Computed values

[PBE] Pb3SnTe4 [P4/mmm], ε_biax = -2.4% in the (001) plane: calculated minimum direct band gap = 0.272 eV
[PBE] SnGeO4 [Cmmm], uniaxial strain ∥ [100]: +4.5%: calculated minimum direct band gap = 0.741 eV
[HSE06+D3(BJ)] wurtzite GaAs [P63mc]: calculated minimum direct band gap = 1.012 eV; vs measured: GaAs (F-43m): band gap = 1.4 eV (300 K)
[RPBE] LaAgOS [P3m1]: calculated minimum direct band gap = 0.339 eV
[PBEsol] zincblende ZnSe [F-43m], ε_biax = +3.6% in the (001) plane: calculated minimum direct band gap = 0.946 eV; vs measured: unstrained ZnSe (F-43m): band gap = 2.6 eV (0 K)
[PBE] InAlN2 [P3m1]: calculated minimum direct band gap = 0.733 eV; vs measured: Al0.5In0.5N (alloy, wurtzite, P63mc): optical gap = 2.56 eV (film, sputtered on sapphire, degenerate n-type 10^20-10^21 cm-3, Burstein-Moss shifted)
[HSE06+D3(BJ)-ATM] Ga5AlN6 [P3m1]: calculated minimum direct band gap = 3.447 eV
[HSEsol] SiGe [R3m]: calculated minimum direct band gap = 1.114 eV
[HSE06@PBE] CaMgF4 [Cmc2_1], P = 4 GPa: calculated minimum direct band gap = 9.130 eV
[GW (G0W0 from LDA)] KNbO3 [Pm-3m]: calculated minimum direct band gap = 3.318 eV
[PBEsol] Ba4Nb2O9 [P6_3/m], +2.4% (0001) biaxial strain, out-of-plane dimension fixed: calculated minimum direct band gap = 3.635 eV
[PBE] Zr3Ge3N8 [Imm2]: calculated minimum direct band gap = 1.183 eV
[GFN1-xTB (tight binding)] GeSi5N8 [Pm], ε_biax = +1.5% in the (010) plane: calculated minimum direct band gap = 3.655 eV
[PBE] Al4As3P [P-43m]: calculated minimum direct band gap = 1.389 eV
[HSE06@PBE] 8H-ZnS, ε_biax = +1.2% in the (0001) plane: calculated minimum direct band gap = 3.189 eV; vs measured: unstrained ZnS (8H, P63mc): band gap = 3.83 eV
[TPSS] SiC3 [P-4m2], +4.5% biaxial strain in the (001) plane, other dimensions held: calculated minimum direct band gap = 1.830 eV
[HSE06] LuTaO4 [Cmmm]: calculated minimum direct band gap = 4.245 eV
[HSE06@PBE] h-MgO, +2.25% [0001] uniaxial strain, lateral dimensions fixed: calculated minimum direct band gap = 4.700 eV; vs measured: unstrained MgO (rock-salt, Fm-3m): band gap = 7.8 eV (approximate)
[LDA] Ge2Ga2O5 [P-3m1]: calculated minimum direct band gap = 0.899 eV
[PBE0@PBE] GaAl2N3 [P3m1], ε_biax = +3% in the (0001) plane: calculated minimum direct band gap = 4.396 eV; vs measured: GaAl2N3 (alloy, P63mc): band gap = 4.87 eV (film, optical transmittance and reflectance)
[PBEsol] PbSiO4 [I-4m2], on the lattice of GeSiO4: calculated minimum direct band gap = 2.824 eV
[GW (G0W0 from PBE)] In2AlAs3 [P3m1], -1% uniaxial strain along [1-100]: calculated minimum direct band gap = 0.801 eV
[GW (G0W0 from PBE)] Janus SnSSe [P3m1], +1.2% uniaxial strain along [11-20]: calculated minimum direct band gap = 1.671 eV
[optB88-vdW] Ga3AlAs4 [P3m1], +0.5% biaxial strain in the (0001) plane: calculated minimum direct band gap = 0.461 eV; vs measured: Ga0.75Al0.25As (alloy, F-43m): band gap = 1.81 eV (film, 300 K, direct, reflectivity)
[PBE0@PBE] Zn2SO4 [P2/c], ε_biax = -1.5% in the (001) plane: calculated minimum direct band gap = 5.080 eV
[HSE06@PBE] GeSiO4 [P2_1/c], +2% [001] uniaxial strain, lateral dimensions fixed: calculated minimum direct band gap = 4.300 eV
[r²SCAN] LaPbAlTiO6 [P4_2/mmc]: calculated minimum direct band gap = 2.620 eV
[HSE06] ScGaO3 [R-3], on the lattice of InGaO3: calculated minimum direct band gap = 5.622 eV
[HSEsol] TiO2 [P3_121], at the lattice parameters of GeO2: calculated minimum direct band gap = 5.296 eV; vs measured: unstrained TiO2 (anatase, I41/amd): smallest direct gap = 3.5 eV
[HSE03] Pb2SSe, sheet: calculated minimum direct band gap = 1.656 eV
[HSE06@PBE] CaMgAsI [Pmm2]: calculated minimum direct band gap = 2.110 eV
[HSE06] Al2O3 [Pna21]: calculated minimum direct band gap = 7.005 eV; vs measured: Al2O3 (hR10, R-3c): band gap = 8.7 eV (ceramic, >99% purity)